DFT results

ZrCrN2 [P-3m1, no. 164], fixed ZrMoN2 cell / r2SCAN / DOS within ~0.2 eV of EF 0.309 states/eV per atom / spin polarisation near the Fermi level 26.25 % / maximum site-projected spin moment 2.385 μ_B
LaIr2 [Fd-3m, no. 227] / r2SCAN / lowest zone-centre optic mode frequency (negative when imaginary) 58.76 cm⁻¹
BAl3Sb4 [Pmm2, no. 25], at 1.5 GPa / PBEsol / longest Sb bond length in the first coordination shell 3.012 Å / ΔV/V -4.300 %
Co2As [P4/nmm, no. 129], fixed Cu2As cell / r2SCAN / ⟨dNN⟩ 2.454 Å / mean distance between the Co site and its first-shell neighbors 2.611 Å
ordered SnS0.5Se0.5, free-standing 2D crystal / PBE0@PBE / electron affinity 2.8 eV
lambda-LaBO3 / SevenNet-0 (machine-learned potential) / lowest zone-centre optic mode frequency (negative when imaginary) 80.59 cm⁻¹
NiFe [R-3m, no. 166] / WC / net spin moment 1.5 μB/atom [measured: NiFe (alloy, Fm-3m): saturation moment per atom = 1.64 μB (magnetic induction)]
ordered Hf0.5Ti0.5C [Cmmm, no. 65] / optB86b-vdW / volume per atom 12 Å^3/atom
ScRh6C2Se2 [Pm], +3% biaxial strain in the (010) plane, other dimensions held / PBEsol / ⟨dNN⟩ 2.141 Å / shortest Sc–neighbor distance in the first coordination shell 2.488 Å / longest Sc bond length in the first coordination shell 2.531 Å
Mg2CdHg3O6 [R3, no. 146], (0001) plane strained biaxially by -1% / r2SCAN+rVV10 / volume per atom 15 Å^3/atom
ZrNbZn2 [Amm2, no. 38] / PET-OMat-S (machine-learned potential) / lowest zone-centre optic mode frequency (negative when imaginary) 97.38 cm⁻¹
Cr2MoN3 [P-62m], P-62m order with 50% unlike pairs / PBE / calculated E_gap 0.0 eV
AlBN2 [P-4m2, no. 115], (100) plane strained biaxially by -2% / PBEsol / calculated E_gap 2.7 eV
MgCdZn2O4 [Pm, no. 6] / PBE / a 5.427 Å / unit cell dimension b 3.362 Å / c-axis lattice parameter 5.880 Å / mass per unit volume 5.131 g cm⁻³ / ⟨dNN⟩ 2.020 Å / conventional-cell β 90.22 °
hexagonal La2O3 [P-3m1, no. 164] / PET-OMat-S (machine-learned potential) / volume per atom 17 Å^3/atom [measured: La2O3 (Ia-3): volume = 18.62 Å³/atom (diffraction)]
GaVCGe [P3m1] / PBEsol (remark: doubtful) / heat of formation 0.6 eV per atom